## cubic perovskite RbZnF3, +2% isotropic strain within the (110) plane
PBEsol results
crystallographic density Dx: 4.877 g/cm³
⟨dNN⟩: 2.224 Å
shortest F–neighbor distance in the first coordination shell: 2.056 Å
distance from F to its farthest first-shell neighbor: 2.093 Å
lattice strain Δd/d0 of the (110) planes: -1.611 %

## SrHfO3 in No. 160
PBEsol results
crystallographic density Dx: 7.585 g/cm³
⟨dNN⟩: 2.183 Å
cell parameter a: 5.790 Å
c lattice constant: 7.106 Å
d_min(Hf–any atom): 2.035 Å
experimental value: SrHfO3 (perovskite): density 7.74 g/cm³ (from unit-cell volume)

## BaGa2Si2O8 in P-3
PBEsol results
crystallographic density Dx: 3.878 g/cm³
⟨dNN⟩: 1.735 Å
cell parameter a: 5.330 Å
c lattice constant: 8.021 Å
average of the 4 shortest interatomic distances from the Ga site: 1.833 Å

## VW3S8 in No. 44
PBE+D3(BJ) results
crystallographic density Dx: 6.950 g/cm³
⟨dNN⟩: 2.381 Å
cell parameter a: 3.151 Å
b-axis lattice constant: 23.84 Å
c lattice constant: 5.463 Å
average of the 6 shortest interatomic distances from the V site: 2.349 Å

## ScBSb2 in No. 51
rev-vdW-DF2 results
crystallographic density Dx: 5.700 g/cm³
⟨dNN⟩: 2.416 Å
cell parameter a: 5.421 Å
b-axis lattice constant: 3.670 Å
c lattice constant: 8.766 Å
average of the 3 shortest interatomic distances from the Sc site: 2.933 Å

## CaFe4O8 in R-3m
PBEsol results
crystallographic density Dx: 4.469 g/cm³
⟨dNN⟩: 1.921 Å
cell parameter a: 5.523 Å
c lattice constant: 16.52 Å
average of the 6 shortest interatomic distances from the Fe site: 1.888 Å

## CdPdO2 in No. 123
PBEsol results
crystallographic density Dx: 8.514 g/cm³
⟨dNN⟩: 2.137 Å
cell parameter a: 4.020 Å
c lattice constant: 3.027 Å
average of the 8 shortest interatomic distances from the Cd site: 2.516 Å

## MnPdCoCu5 in No. 25
PBEsol results
crystallographic density Dx: 9.400 g/cm³
⟨dNN⟩: 2.518 Å
cell parameter a: 3.585 Å
b-axis lattice constant: 3.656 Å
c lattice constant: 7.252 Å
average of the 12 shortest interatomic distances from the Cu site: 2.564 Å

## Sc3Al2InN6 in No. 12
PBEsol results
crystallographic density Dx: 5.082 g/cm³
⟨dNN⟩: 2.106 Å
cell parameter a: 9.817 Å
b-axis lattice constant: 4.383 Å
c lattice constant: 6.212 Å
β angle of the conventional unit cell: 108.6 degrees

## TaTiC in No. 164
r²SCAN results
crystallographic density Dx: 9.887 g/cm³
⟨dNN⟩: 2.162 Å
cell parameter a: 3.079 Å
c lattice constant: 9.851 Å
average of the 3 shortest interatomic distances from the Ti site: 2.140 Å

## ordered Cd0.5Zn0.5SnO2 in No. 99
PBE+D3(BJ) results
crystallographic density Dx: 6.502 g/cm³
⟨dNN⟩: 2.159 Å
cell parameter a: 3.953 Å
c lattice constant: 7.831 Å
average of the 4 shortest interatomic distances from the Cd site: 2.235 Å

## NbWO5 in No. 107
PBE results
crystallographic density Dx: 4.539 g/cm³
⟨dNN⟩: 1.881 Å
cell parameter a: 5.272 Å
c lattice constant: 9.392 Å
average of the 5 shortest interatomic distances from the Nb site: 1.946 Å

## MoMnNi2 in No. 123
PBE results
remark: not the ground state
crystallographic density Dx: 8.798 g/cm³
⟨dNN⟩: 2.574 Å
cell parameter a: 2.630 Å
c lattice constant: 7.322 Å
average of the 12 shortest interatomic distances from the Mn site: 2.580 Å

## Sr2TiSnO6 in Fm-3m, -1.6% uniaxial strain along [110]
PBE results
crystallographic density Dx: 5.628 g/cm³
⟨dNN⟩: 2.133 Å
shortest O–neighbor distance in the first coordination shell: 1.948 Å
distance from O to its farthest first-shell neighbor: 2.068 Å
average transverse strain: 0.426 %

## NaInI4 in No. 156
PBE+D3(BJ) results
crystallographic density Dx: 5.157 g/cm³
⟨dNN⟩: 3.091 Å
cell parameter a: 4.328 Å
c lattice constant: 12.81 Å
mean first-shell distance ⟨R⟩ for the I site: 3.211 Å

## PbSi3CGe3 in No. 8
PBEsol results
crystallographic density Dx: 5.452 g/cm³
⟨dNN⟩: 2.151 Å
cell parameter a: 7.760 Å
b-axis lattice constant: 7.658 Å
c lattice constant: 6.533 Å
β angle of the conventional unit cell: 125.1 degrees

## CaMg2N2 in No. 164
PBE results
crystallographic density Dx: 2.894 g/cm³
⟨dNN⟩: 2.228 Å
cell parameter a: 3.555 Å
c lattice constant: 6.117 Å
average of the 7 shortest interatomic distances from the N site: 2.363 Å
experimental value: a = 3.54, c = 6.091 Å

## Nd2NiO4 in I4/mmm
PBEsol results
crystallographic density Dx: 7.849 g/cm³
⟨dNN⟩: 2.125 Å
cell parameter a: 3.830 Å
c lattice constant: 11.86 Å
average of the 4 shortest interatomic distances from the Ni site: 1.915 Å
experimental value: a = 3.81, c = 12.31 Å (K2MgF4 type)

## NiAs in No. 225
PBE results
crystallographic density Dx: 7.459 g/cm³
⟨dNN⟩: 2.459 Å
cell parameter a: 4.918 Å
d_min(Ni–any atom): 2.459 Å
experimental value: NiAs (niccolite, P63/mmc): density 7.8 g/cm³ (specific gravity)

## Nb5S4 in I4/m
r²SCAN results
crystallographic density Dx: 6.339 g/cm³
⟨dNN⟩: 2.516 Å
cell parameter a: 9.657 Å
c lattice constant: 3.330 Å
average of the 6 shortest interatomic distances from the S site: 2.576 Å

## ordered Mg0.5Zn0.5Sn0.5Si0.5O3 in No. 146
PBE results
crystallographic density Dx: 5.324 g/cm³
⟨dNN⟩: 1.894 Å
cell parameter a: 5.093 Å
c lattice constant: 13.85 Å
average of the 6 shortest interatomic distances from the Sn site: 2.091 Å

## BeCd2PbSe4 in No. 25
PBEsol results
crystallographic density Dx: 5.945 g/cm³
⟨dNN⟩: 2.467 Å
cell parameter a: 4.092 Å
b-axis lattice constant: 9.255 Å
c lattice constant: 5.583 Å
average of the 4 shortest interatomic distances from the Pb site: 2.912 Å

## Ta2NbC3 in No. 71
PBEsol results
crystallographic density Dx: 12.39 g/cm³
⟨dNN⟩: 2.216 Å
cell parameter a: 3.144 Å
b-axis lattice constant: 4.437 Å
c lattice constant: 9.434 Å
average of the 6 shortest interatomic distances from the Nb site: 2.232 Å

## HfWSi2O8 in No. 12
PBE+D3(BJ) results
crystallographic density Dx: 6.147 g/cm³
⟨dNN⟩: 1.774 Å
b-axis lattice constant: 2.837 Å
c lattice constant: 7.016 Å
β angle of the conventional unit cell: 91.06 degrees
average of the 6 shortest interatomic distances from the W site: 2.011 Å

## IrCoAl2 in P4/mmm
LDA results
crystallographic density Dx: 10.44 g/cm³
⟨dNN⟩: 2.481 Å
cell parameter a: 2.903 Å
c lattice constant: 5.760 Å
average of the 8 shortest interatomic distances from the Ir site: 2.563 Å

## chalcopyrite LiInSe2
PBE results
crystallographic density Dx: 4.295 g/cm³
⟨dNN⟩: 2.588 Å
cell parameter a: 6.044 Å
c lattice constant: 11.84 Å
average of the 4 shortest interatomic distances from the Li site: 2.576 Å
experimental value: a = 5.807, c = 11.81 Å (powder); LiInSe2 (orthorhombic, Pna21): density 4.47 g/cm³

## NiTiSb in No. 216
PBEsol results
crystallographic density Dx: 7.491 g/cm³
⟨dNN⟩: 2.543 Å
cell parameter a: 5.872 Å
average of the 4 shortest interatomic distances from the Ti site: 2.543 Å
experimental value: a = 5.872 Å (diffraction)

## TaSbS5 in No. 107
PBEsol results
crystallographic density Dx: 3.333 g/cm³
⟨dNN⟩: 2.352 Å
cell parameter a: 6.060 Å
c lattice constant: 12.56 Å
average of the 2 shortest interatomic distances from the S site: 2.570 Å

## CsCl-type SiRu in Pm-3m
PBEsol results
crystallographic density Dx: 8.664 g/cm³
⟨dNN⟩: 2.524 Å
cell parameter a: 2.914 Å
average of the 8 shortest interatomic distances from the Si site: 2.524 Å
experimental value: density 8.5 g/cm³ (β, B2), a = 2.9 Å (α, CsCl type)

## AuAsO2 in No. 99
PBE results
crystallographic density Dx: 8.736 g/cm³
⟨dNN⟩: 2.085 Å
cell parameter a: 3.549 Å
average of the 4 shortest interatomic distances from the As site: 1.968 Å

## TiSn3Te8 in R-3m
r²SCAN results
crystallographic density Dx: 6.025 g/cm³
⟨dNN⟩: 2.872 Å
cell parameter a: 8.302 Å
c lattice constant: 19.74 Å
average of the 3 shortest interatomic distances from the Te site: 2.933 Å

## tetragonal PbTiO3 in No. 99
PBEsol results
crystallographic density Dx: 7.997 g/cm³
⟨dNN⟩: 1.999 Å
cell parameter a: 3.875 Å
c lattice constant: 4.190 Å
d_min(Pb–any atom): 2.509 Å
experimental value: density 7.72 g/cm³ (ceramic), a = 3.903, c = 4.152 Å (tetragonal perovskite)